DFT results

PET-OMAD-S (machine-learned potential) gives SnSi$_{6}$C$_{7}$ in R3m an enthalpy of formation of -0.04 eV per atom. GFN1-xTB (tight binding) gives open-framework Si (Si24) in Cmcm a polycrystalline longitudinal sound velocity of 7.689 km/s, a v$_{t}$ (polycrystal) of 4.120 km/s and a Debye temperature from elastic wave velocities of 476.7 K. As measured, Si (Fd-3m) has a transverse speed of sound of 5.84 km/s and a Debye temperature of 640 K. As measured, Si (cubic, Fd-3m) has a longitudinal speed of sound of 9 km/s. GFN1-xTB (tight binding) gives wurtzite AlAs in P63mc (+3% biaxial strain in the (0001) plane, other dimensions held) (remark: without LO-TO splitting) a highest Γ-point phonon frequency of 321 1/cm. When unstrained AlAs (zinc blende, F-43m) is measured, the highest zone-centre phonon is 363 cm⁻¹ (Raman). GFN1-xTB (tight binding) predicts that Pb$_{4}$MgSe$_{3}$Te$_{2}$ in R3m has a V/N of 26.4 Å^3/atom. PBE predicts that Si3Ge3N8 in Pm (+2.25% biaxial strain in the (010) plane, other dimensions held) has a calculated E$_{g}$^dir of 2.676 eV. PBE predicts that Mg$_{6}$AlSn in P$\bar{6}$m2 ((11$\bar{2}$0) in-plane biaxial strain of +2.25%) has a V/N of 22.5 Å^3/atom. r2SCAN gives LaIn3 in Pm-3m an electronic density of states near the Fermi level (within about 0.2 eV) of 0.511 states/eV per atom and a Fermi velocity averaged over the Fermi surface of 6.193 10⁵ m/s. r2SCAN+D3(BJ) gives Ga$_{3}$As$_{2}$Sb in I$\bar{4}$m2 (remark: doubtful: it includes the strain energy of another functional's geometry) an enthalpy of formation of -0.34 eV per atom. LDA gives CsMgI$_{3}$ in P6$_{3}$/mmc a directionally averaged hole effective mass (harmonic mean) of 0.960 mₑ. MACE-MPA-0 (machine-learned potential) predicts that ThAl$_{2}$ in P6/mmm (under uniaxial strain of +2.4% in the [0001] direction, other dimensions fixed) has a minimum optical phonon frequency ω$_{min}$ at the Γ point (imaginary modes negative) of 135.9 1/cm. PBE predicts that SiGe in Pmma has a V/N of 21.9 Å^3/atom. PBEsol gives stannite-type Cu$_{2}$HgSnSe$_{4}$ a V/N of 24.3 Å^3/atom. In the lab, Cu2HgSnSe4 (I-42m) shows a volume of 24.25 Å³/atom (diffraction).